Calculated properties

- RuAgF6 (P-31c), at 20 GPa: GW (G0W0@HSE06) calculated band gap 2.28 eV
- dimorphite (tetraarsenic trisulfide) (Pnma, #62), at a pressure of 0.5 GPa: r²SCAN+D3(BJ) volume 25.4 Å³/atom; vs experiment: As4S3 (Pnma) at ambient pressure: volume = 26.08 Å³/atom (diffraction)
- Mo2CoAg (Pmm2): optB88-vdW (remark: doubtful: it includes the strain energy of another functional's geometry) energy of formation 0.39 eV/atom
- BiSr₄SbBr₂ (P2₁/m, #11): HSE06 calculated smallest direct gap 1.342 eV
- NbTiSb (I4mm, #107): r2SCAN volume 18.6 Å³/atom
- Ga₃AlTeSeS₂ (P1, #1), ordered P1 structure with 50% unlike-atom pairs: MACE-MPA-0+D3(BJ) (machine-learned potential) bulk modulus 30 GPa
- La6MoO12 (R-3): PBEsol (remark: doubtful) hole mass (harmonic mean over directions) 2.745 m_e
- Mg₂P₂O₇ (magnesium diphosphate) (P2₁/c, #14): r2SCAN energy of formation -2.83 eV/atom
- rhombohedral elemental phosphorus, (0001) in-plane biaxial strain of -3%, no out-of-plane cell relaxation: LDA density of states within about 0.2 eV of the Fermi level 0.219 states/eV per atom, mean Fermi velocity 7.246 10⁵ m/s
- Co₆FePt (Cmmm, #65): PBEsol+DMFT largest lasting moment of a d shell in the paramagnet 2.189 μB, largest instantaneous moment of a d shell 2.585 μB
- Zr₂SrBaO₆ (Amm2, #38), (100) in-plane biaxial strain of +1%: rigid-ion Morse (force field) (remark: doubtful) energy relative to the unstrained cell 3.799 meV/atom, mean in-plane stress, positive in tension 4.060 GPa
- AgLa₂LiO₂Se₂ (P4̄m2, #115): MACE-MPA-0 (machine-learned potential) (remark: without LO-TO splitting) top optical phonon 450 cm-1